DFT results

1. Ge2 O8 Si1 W1 in Cmm2: revPBE theoretical E_gap 0.0 eV
2. NiBr2 in R-3m, +2.4% biaxial strain in the (0001) plane, other dimensions held: r2SCAN+rVV10 largest atomic spin magnetic moment 1.518 Bohr magnetons, ΔE vs. the undeformed cell 9.070 meV/atom, mean in-plane stress (negative in compression) 2.568 GPa [measured: unstrained NiBr2 (CdCl2 type, R-3m): ordered moment = 2 μB (for Ni)]
3. KAg2Cl3 in Immm, on the lattice of KNa2Cl3: GGA-PBEsol (remark: without LO-TO splitting) highest-frequency Γ mode without LO–TO splitting 215 cm⁻¹
4. C2 Nb1 V1 in P-6: GGA-PBEsol theoretical E_gap 0.0 eV
5. BaPtAl in P-6m2: GGA-PBEsol atomic volume 27 Å^3/atom
6. 3C-silicon carbide in F-43m, 5 GPa: GW (G0W0 from PBE) theoretical Eg^dir 5.634 eV [measured: SiC (3C, F-43m) at ambient pressure: smallest direct gap = 6.0 eV (298 K)]
7. Fe2 Ni5 Pt1 in P4/mmm, ε_[001] = +0.5%, uniaxial: GGA-PBE electronic DOS in a window of about ±0.2 eV centered on the Fermi energy 0.740 states/eV per atom, spin polarization near EF -60.00 %, largest atomic spin magnetic moment 3.026 Bohr magnetons
8. ilmenite CoMnO₃: LDA (remark: not the ground state) electronic DOS in a window of about ±0.2 eV centered on the Fermi energy 0.681 states/eV per atom, spin polarization near EF -81.91 %, largest atomic spin magnetic moment 2.909 Bohr magnetons
9. Hf2 K1 La1 O6 in Pmm2: GGA-PBEsol (remark: doubtful: it includes the strain energy of another functional's geometry) formation enthalpy -3.4 eV per atom
10. Ge1 Hf1 O8 Si1 Sn1 in P2: optB88-vdW (remark: doubtful: it includes the strain energy of another functional's geometry) formation enthalpy -2.6 eV per atom
11. PtCo3GeS2 in R-3m: MACE-MPA-0 (machine-learned potential) compression modulus 112 GPa
12. Sb4S2TeSeI4 in Pm, +2.4% shear strain between [010] and [100]: HSE06@PBE theoretical E_gap 1.7 eV
13. Y3In5N8 in Cmm2, +1.2% biaxial strain in the (001) plane: GGA-PBE theoretical E_gap 1.1 eV
14. Ti4PdPt3Ge4 in P-43m: GGA-PBEsol compression modulus 163 GPa
15. Ga5As3Sb2 in Cm, -2.25% biaxial strain in the (001) plane: PET-OMAD-S (machine-learned potential) atomic volume 24 Å^3/atom
16. cubic barium zirconate in Pm-3m, 6 GPa: GGA-PBE atomic volume 15 Å^3/atom [measured: BaZrO3 (Pm-3m) at ambient pressure: volume = 14.73 Å³/atom (diffraction)]
17. TaNb2PO10 in P-4: PET-OMat-S+D3(BJ) (machine-learned potential) lowest Γ-point phonon frequency excluding acoustic modes (imaginary reported as negative) 56.80 cm⁻¹
18. Nb1 Ti5 in Pmm2: GGA-PBE atomic volume 17 Å^3/atom
19. α-manganese sulfate, (100) in-plane biaxial strain of -0.75%: LDA reciprocal of the direction-averaged inverse hole effective mass 1.236 m0, largest atomic spin magnetic moment 4.825 Bohr magnetons [measured: unstrained MnSO4 (orthorhombic, Cmcm): ordered moment = 4.8 μB (for Mn, 4.2 K)]
20. strontium titanate (SrTiO₃) in Amm2, +3% strain along the [001] axis, no transverse cell relaxation: GGA-PBE theoretical E_gap 2.2 eV [measured: unstrained SrTiO3 (Pm-3m): band gap = 3.2 eV (298 K)]
21. C3 Hf1 Ta1 V1 in P3m1, (0001) in-plane biaxial strain of +1%: GGA-PBE electronic DOS in a window of about ±0.4 eV centered on the Fermi energy 0.338 states/eV per atom, ΔE vs. the undeformed cell 3.744 meV/atom, mean in-plane stress (negative in compression) 5.607 GPa
22. BaAl2HfO6 in R32: GGA-PBEsol formation enthalpy -2.9 eV per atom
23. ilmenite-type calcium stannate, +1% strain along the [0001] axis, no transverse cell relaxation: GGA-PBEsol ΔE vs. the undeformed cell 0.536 meV/atom, uniaxial stress (tension positive) 1.703 GPa
24. beta-Si3N4 in P63/m, +1% biaxial strain in the (10-10) plane: GGA-PBEsol atomic volume 11 Å^3/atom [measured: unstrained Si3N4 (P63/m): volume = 10.39 Å³/atom (150 K, diffraction)]
25. tin dioxide (SnO₂) in C2/c: GGA-PBE atomic volume 17 Å^3/atom [measured: SnO2 (P42/mnm): volume = 11.92 Å³/atom (diffraction)]
26. ScSbSeTe2, sheet, +2.4% biaxial strain in its plane: optB88-vdW (remark: doubtful) ionization potential (IP) 5.8 eV
27. O8 Si2 Sn1 Ti1 in Immm: rigid-ion Morse (force field) (remark: without LO-TO splitting) highest-frequency Γ mode without LO–TO splitting 988 cm⁻¹
28. Cl1 H1 O1 Sn1 in Pmm2: MS2 atomic volume 17 Å^3/atom
29. AlB2-type YB2 in P6/mmm: PET-MAD-S 1.6 (machine-learned potential) (remark: without LO-TO splitting) highest-frequency Γ mode without LO–TO splitting 583 cm⁻¹
30. CsPbI2Br in P4/mmm: revPBE+D3 theoretical E_gap 1.4 eV
31. ordered MoSe₁.₇₅S₀.₂₅, isolated sheet, under an in-plane biaxial strain of +2%: HSE06@PBE (remark: doubtful) E_vac − E_CBM 3.6 eV
32. Ir1 Li2 O6 Re1 in R3: SevenNet-0 (machine-learned potential) formation enthalpy -1.5 eV per atom